Calculated properties

At the SOGGA level, a (100)-oriented surface of Co<sub>4</sub>Ni<sub>5</sub> in I4/mmm (11.0 Å thick film) shows a WF of 4.58 eV.
According to r²SCANh, MgAs<sub>4</sub> in P2<sub>1</sub>/c has a median energy of optical transitions of 4.409 eV.
According to r2SCAN meta-GGA, the (11-20) surface of Ru2RhCo3 in P3m1 (7.9 Å film) (remark: doubtful) has a γ<sub>surf</sub> of 2.59 J/m2.
At the DFT-LDA level, ordered LaCo<sub>2</sub>Si<sub>0.5</sub>Ge<sub>0.5</sub>N in Amm2 shows a DOS near E<sub>F</sub> (about ±0.4 eV) of 0.895 states/eV per atom, an electron spin polarization in an energy window around E<sub>F</sub> of -1.87 % and a largest on-site spin moment of 0.435 μB.
At the DFT (PBEsol) level, a cobalt dopant on an iron site (Co<sub>Fe</sub>) in a sheet of Fe<sub>2</sub>NiTe<sub>2</sub> (1 in every 8 substituted) shows a WF of 4.19 eV.
According to DFT (PBEsol), NbNi<sub>2</sub> in I4/mmm has a V/N of 12.8 Å3/atom.
At the DFT (PBEsol) level, a molybdenum dopant on a niobium site (Mo<sub>Nb</sub>) (site 5 of 5) in ordered NbAs<sub>0.5</sub>P<sub>0.5</sub> in C2 (1 in every 16 substituted) shows a substitutional energy of 0.92 eV.
At the r2SCAN meta-GGA level, Sr10TeSSe8 in Cmmm shows a V/N of 31.3 Å3/atom.
According to r2SCAN meta-GGA, Zr<sub>2</sub>TiSnO<sub>8</sub> in C222 has a V/N of 13.5 Å3/atom.
At the DFT (PBEsol) level, a neutral C vacancy (site 1 of 3) in GeSi2C2Sn in P1 (24-atom cell, from the pure elements) shows an E<sub>form</sub> of -1.15 eV.
In the lab, Mg2Er (P63/mmc) shows an ordered moment of 7.6 μB (for Er, 3.7 K, neutron powder diffraction). According to DFT (PBEsol), Mg<sub>2</sub>Er in P6<sub>3</sub>/mmc has a DOS near E<sub>F</sub> (about ±0.4 eV) of 2.351 states/eV per atom, an electron spin polarization in an energy window around E<sub>F</sub> of -65.97 % and a largest on-site spin moment of 2.423 μB.
At the r²SCAN-L level, Pd4AuSn in C2/m shows a DOS near E<sub>F</sub> (about ±0.2 eV) of 0.399 states/eV per atom.
According to HSE06 hybrid DFT, Ti2Pt2InBi in I-42d has a theoretical energy band gap of 1.17 eV.
At the r²SCAN+D3(BJ)+SOC level, TaSi<sub>6</sub>C<sub>7</sub> in R3m shows a DOS near E<sub>F</sub> (about ±0.4 eV) of 0.134 states/eV per atom.
According to DFT (PBEsol), a titanium dopant on a niobium site (Ti<sub>Nb</sub>) (next to 3 C and 3 N) in Zr<sub>3</sub>Nb<sub>2</sub>CN<sub>4</sub> in Cm (1 in every 6 substituted) has a DOS near E<sub>F</sub> (about ±0.4 eV) of 0.345 states/eV per atom.
According to DFT (PBEsol), a neutral aluminum-on-phosphorus antisite defect (Al<sub>P</sub>) (site 1 of 2) in Al<sub>3</sub>P<sub>2</sub>As in P3m1 (cell size N<sub>atoms</sub> = 24) has a theoretical energy gap between occupied and unoccupied states of 0.000 eV.
According to HSE06 hybrid DFT, Gd<sub>2</sub>SnS<sub>5</sub> in Pbam has a theoretical width of the largest electronic gap close to E<sub>F</sub> of 0.812 eV, a theoretical energy gap between occupied and unoccupied states of 0.812 eV and a largest on-site spin moment of 7.019 μB.
At the r2SCAN meta-GGA level, a thin (100)-oriented layer of Sr<sub>2</sub>Ni<sub>3</sub> (≈8 Å thick, Sr → Ca substitution at the outermost Sr sites) (remark: doubtful: the cells may be in different spin or electronic states, so their differences needn't come from the stated change) shows a DOS near E<sub>F</sub> (about ±0.2 eV) of 0.535 states/eV per atom.
At the WC level, MoTlO<sub>4</sub> in Cmmm shows a net spin moment of 0.15 μB per atom.
At the r2SCAN meta-GGA level, a (100)-oriented surface of ordered GaAs<sub>0.5</sub>Sb<sub>0.5</sub> in P2<sub>1</sub> (3.8 Å thick film) shows an electron affinity of 3.87 eV.
At the OFR2 level, Ti3Rh4Pd in P4/mmm (remark: doubtful: the average over energy may be far from the value at the Fermi level itself, and can even change the other way) shows a DOS near E<sub>F</sub> (about ±0.4 eV) of 0.600 states/eV per atom.
According to r2SCAN meta-GGA, the (100) surface of BaScAu in P4/nmm (7.2 Å film) has a theoretical energy band gap of 0.00 eV.
According to HSE06 hybrid DFT, a (10-10)-oriented surface of Ba<sub>2</sub>MgF<sub>6</sub> in P-3m1 (9.9 Å thick film) has a γ<sub>surf</sub> of 0.59 J/m2.
According to DFT (PBEsol), a selenium dopant on an antimony site (Se<sub>Sb</sub>) (site 4 of 5) in In<sub>7</sub>PAsSb<sub>5</sub> in P1 (1 in every 10 substituted) (remark: doubtful) has a substitutional energy of -0.38 eV.
At the r2SCAN meta-GGA level, an aluminum dopant on a gallium site (Al<sub>Ga</sub>) (12-fold site) in YCu<sub>4</sub>Ga<sub>6</sub> in P-6m2 (1 in every 18 substituted) shows a DOS near E<sub>F</sub> (about ±0.4 eV) of 0.297 states/eV per atom.
At the r2SCAN meta-GGA level, a neutral silicon-on-vanadium antisite defect (Si<sub>V</sub>) in MgVSiO<sub>5</sub> in Cc (cell size N<sub>atoms</sub> = 32) shows a M<sub>tot</sub> per cell of 3 μB and a largest on-site spin moment of 0.831 μB.
According to DFT (PBEsol), a neutral Se vacancy (site 2 of 2) in Y8Pt3PSe4 in R-3m (32-atom cell) has a DOS near E<sub>F</sub> (about ±0.4 eV) of 0.689 states/eV per atom.
At the r2SCAN meta-GGA level, a neutral Ca vacancy (13-fold site) in Ca3Mg4Ge4 in C2/m (33-atom cell, from the pure elements) shows an E<sub>form</sub> of 2.04 eV.
At the rMS-RPBEl level, the (010) surface of BiTeS in C2/m (4.3 Å film) shows a valence band maximum below the vacuum level of 4.43 eV.
According to SOGGA11, a gold dopant on a cobalt site (Au<sub>Co</sub>) in cobalt distannide in I4/mcm (1 in every 8 substituted) has a DOS near E<sub>F</sub> (about ±0.4 eV) of 0.513 states/eV per atom.
At the HSE06 hybrid DFT level, a nitrogen dopant on a carbon site (N<sub>C</sub>) in Y<sub>6</sub>C<sub>2</sub>PS<sub>3</sub> in C2/m (1 in every 6 substituted) shows a DOS near E<sub>F</sub> (about ±0.4 eV) of 0.177 states/eV per atom.
At the TASK level, the (10-10) surface of KRhSe2 in P-3m1 (9.9 Å film) shows a theoretical lowest direct bandgap of 0.710 eV.